Calculated properties

AuSbTe2 [Cmmm] was studied in DFT-PBEsol, where its lattice constant a equals 5.912 Å, its lattice constant b equals 8.378 Å, its lattice constant c equals 4.217 Å, its density equals 9.124 g/cm³ and its mean distance to the nearest neighbour equals 2.886 Å.
Within SOGGA11, Mg4Pt2PdAg [R-3m] is found to have a volume of 17 Å³ per atom.
Within DFT-r2SCAN, cubic spinel MgMn2O4 is found to have a density of 4.363 g/cm³, a mean distance to the nearest neighbour of 2.000 Å, a lattice constant a of 8.450 Å and a mean distance from the Mn site to its 6 nearest neighbours of 2.024 Å.
MgGaSiN3 [Cc] (biaxial ε_∥ = -1%, (001) plane) was studied in DFT-r2SCAN, where its mean electron mass equals 0.32 electron masses.
Cd8S6TeSe [Pm] was studied in SevenNet-0 (machine-learned potential), where its volume equals 28 Å³ per atom.
Ba3IrO6 [C2/m] was studied in SCAN, where its net moment equals 0.0 μB per atom.
When unstrained Ne (solid) is measured, the band gap is 21.58 eV (from exciton series limit, J=3/2). Ne [Im-3m] (under biaxial strain of +3% in the (001) plane, other dimensions fixed) was studied in revPBE0, where its calculated band gap equals 15.6 eV.
Within MEAM (force field), CoPd2 [Immm] (biaxial ε_∥ = +0.75%, (001) plane) is found to have an energy relative to the unstrained cell of 2.256 meV/atom and a mean in-plane stress, positive in tension of 3.549 GPa.
In the lab, unstrained Cu2ZnGeS4 (I-4) shows a band gap of 2.11 eV (10 K, optical transmission). kesterite Cu2ZnGeS4 [I-4] (-3% uniaxial strain along [110], other dimensions held) was studied in DFT-r2SCAN, where its calculated smallest direct gap equals 1.161 eV.
CoNi8CuSn2 [P3m1] was studied in DFT-PBEsol, where its volume equals 12 Å³ per atom.
As3N5 [C2/c] was studied in DFT-r2SCAN, where its mean electron mass equals 0.34 electron masses.
SrCaBeP2 [Cmc21] was studied in DFT-r2SCAN, where its energy of formation equals -1.1 eV per atom.
Within PBEsol+SOC, LaPdAl [Pnma] (lattice parameters set to GdPdAl values) is found to have a density of states within about 0.4 eV of the Fermi level of 0.497 states/eV per atom.
VTi3S4Te4 [P3m1] (on the lattice of VSn3S4Te4) was studied in r2SCAN+rVV10, where its largest spin moment on one atom equals 1.638 μB.
Au2GaAsSe4 [I-4] was studied in LAK, where its volume equals 27 Å³ per atom.
Within DFT-r2SCAN, CdSnO3 [Pnma] is found to have a volume of 12 Å³ per atom.
Within PET-MAD-S 1.6 (machine-learned potential), Ca2AlNS2 [Cmc21] is found to have a bulk modulus of 67 GPa.
NiFe3O6 [Cmmm] was studied in DFT-r2SCAN, where its volume equals 10 Å³ per atom.
Measurements on CrS (P63/mmc) find a volume of 14.81 Å³/atom (diffraction). Within DFT-r2SCAN, CrS [P63/mmc] is found to have a volume of 15 Å³ per atom.
Within r2SCAN+rVV10, Hf2VS6 [R-3] is found to have a calculated band gap of 0.0 eV.
Within MACE-MPA-0 (machine-learned potential), Ca2SiTe4 [Imma] (Imma order with 46% unlike pairs) is found to have a volume of 31 Å³ per atom.
Within TM, CrV3P4 [Pm] (biaxial ε_∥ = +2%, (001) plane) is found to have a density of states within about 0.2 eV of the Fermi level of 0.567 states/eV per atom.
Sr2Ti2Sb2OF2 [I4/mmm] (+2.25% biaxial strain in the (001) plane, other dimensions held) was studied in DFT-r2SCAN, where its mean distance to the nearest neighbour equals 2.458 Å, its shortest distance from Sr to its first shell of neighbours equals 2.511 Å and its longest distance from Sr to its first shell of neighbours equals 2.511 Å.
Sb4N6S [Pnnm] was studied in SevenNet-0 (machine-learned potential), where its energy of formation equals 0.8 eV per atom.
Within r2SCAN+rVV10, NbWTe5 [P21/m] is found to have a volume of 28 Å³ per atom.
YInPt2O7 [Imma] was studied in DFT (LDA) (remark: doubtful: it includes the strain energy of another functional's geometry), where its energy of formation equals -2.0 eV per atom.
Within EAM (force field), Fe4Pt3Pd [Pmmm] is found to have a bulk modulus of 205 GPa.
SrPb4Te2Se3 [Cm] was studied in DFT-r2SCAN, where its volume equals 32 Å³ per atom.
Within DFT (LDA), Fe6Al2N [P4/mmm] is found to have a density of states within about 0.2 eV of the Fermi level of 0.840 states/eV per atom, a spin polarisation near the Fermi level of -26.19 % and a largest spin moment on one atom of 1.960 μB.
Within DFT-PBEsol, Pd4Cu3Ge [I4/mmm] (-1.2% biaxial strain in the (001) plane) is found to have a volume of 13 Å³ per atom.
Mg2CdZnS4 [P1] was studied in r2SCAN0 (remark: doubtful: it includes the strain energy of another functional's geometry), where its energy relative to the R3m order equals -10.47 meV/atom.
Within rev-vdW-DF2, TlHCl2 [P21/m] is found to have an energy of formation of -0.8 eV per atom.